## FeSi₃₁ [#217], (111) surface plane, no spin
DFT-r2SCAN results
remark: may be polar
surface energy: 1.59 J m-2

## ScIn₃ [#139], (110) surface plane
r2SCAN+rVV10 results
surface energy: 1.09 J m-2

## Ga₁₅SbN₁₆ [#156]
r2SCANh results
V/N: 11.7 Å3/atom

## CaIr₂Si₂ [#139]
r2SCAN+rVV10 results
ρ: 9.66 g/cm³
E_hull (compound itself excluded from the hull): -118 meV atom⁻¹
atomisation energy per atom: 6.41 eV atom⁻¹
N(EF): 0.26 per eV per atom

## Ba₂AuO₂I [#166], (101̄7) surface plane
r2SCAN+rVV10 results
surface energy: 0.50 J m-2

## SrIr₂Ge₂ [#139]
r2SCAN+rVV10 results
ρ: 10.93 g/cm³
E_hull (compound itself excluded from the hull): -101 meV atom⁻¹
atomisation energy per atom: 5.77 eV atom⁻¹
N(EF): 0.24 per eV per atom

## AlB2-type TiB₂
r2SCAN+rVV10 results
formation energy: -1.14 eV atom⁻¹
expt.: formation enthalpy -328.5 kJ/mol (298 K, solute-solvent drop calorimetry)

## InP, nitrogen at an interstitial site (Nᵢ)
r2SCAN, against HSE06's band edges results
defect donor level below the conduction band edge: 0.89 eV
energy of the defect's acceptor level (E_VBM = 0): 1.19 eV
depth ΔE of the deepest defect level from the closer of Ec and Ev: 0.46 eV

## Ce₂SbTe [#123], (110) surface plane
r2SCAN+rVV10 results
surface energy: 0.76 J m-2

## Zn₁₆S₁₅Cl [#217]
DFT-r2SCAN results
net magnetic moment μ: 0.00 μ_B/atom

## YGeI [#164]
r2SCAN+rVV10 results
formation energy: -1.12 eV atom⁻¹

## Zn16SeS15 [I-43m]
DFT-r2SCAN results
bulk modulus: 78 GPa

## Tl3PO4 [P63]
DFT-r2SCAN results
calculated minimum direct band gap: 3.17 eV

## Zr₂Ir₂Cd [#71], (101) surface plane
DFT-r2SCAN results
WF: 3.41 eV

## Cu26Pb [Fm-3m]
DFT-PBEsol results
bulk modulus: 157 GPa

## Mg₂₆NiO₂₇ [#225]
DFT-r2SCAN results
remark: the magnetic order is undecided
net magnetic moment μ: 0.04 μ_B/atom

## beta-V₂O₅ [#11]
r2SCAN+rVV10 results
ρ: 3.87 g/cm³
E_hull (compound itself excluded from the hull): 10 meV atom⁻¹
atomisation energy per atom: 5.94 eV atom⁻¹
expt.: V2O5 (Pmmn): density 3.357 g/cm³, cohesive energy 5.56 eV per atom

## Ga₂₇BiAs₂₆ [#216]
DFT-HSE06 results
calculated band gap Eg: 1.15 eV

## BaGaSiH [#156]
DFT-r2SCAN results
net magnetic moment μ: 0.00 μ_B/atom

## Sr2AgO2Br [R-3m], (10-17) surface
r2SCAN+rVV10 results
surface energy: 0.69 J m-2

## Zn₁₆AsS₁₅ [#217]
DFT-HSE06 results
calculated band gap Eg: 0.00 eV

## L21 Cu₂ZrAl, (311) surface plane
r2SCAN+rVV10 results
surface energy: 2.17 J m-2

## YGaBr [P-3m1]
r2SCAN+rVV10 results
ρ: 5.14 g/cm³
E_hull (compound itself excluded from the hull): -45 meV atom⁻¹
atomisation energy per atom: 4.38 eV atom⁻¹
N(EF): 0.18 per eV per atom

## L21 ScAu₂In
DFT-r2SCAN results
formation energy: -0.69 eV atom⁻¹

## antiperovskite Ba₃SnO [#221], (110) surface plane, another cut
r2SCAN+rVV10 results
surface energy: 0.99 J m-2

## LiIrIn2 [Fm-3m], (110) surface
DFT-r2SCAN results
surface energy: 0.98 J m-2

## LuGaCl [P-3m1]
r2SCAN+rVV10 results
V/N: 22.7 Å3/atom

## ThMg2Sn2 [P4/mmm], (101) surface
DFT-r2SCAN results
surface energy: 0.84 J m-2

## LaSiBr [#164]
r2SCAN+rVV10 results
ρ: 4.97 g/cm³
E_hull (compound itself excluded from the hull): -3 meV atom⁻¹
atomisation energy per atom: 5.00 eV atom⁻¹
N(EF): 0.28 per eV per atom

## GaN
DFT-r2SCAN results
net magnetic moment μ: 0.00 μ_B/atom

## Sr₂CuO₂Cl [#166]
DFT-HSE06 results
calculated band gap Eg: 4.23 eV

## YCu26 [Fm-3m]
DFT-r2SCAN results
ρ: 8.89 g/cm³
E_hull (compound itself excluded from the hull): 83 meV atom⁻¹
atomisation energy per atom: 3.86 eV atom⁻¹
N(EF): 0.28 per eV per atom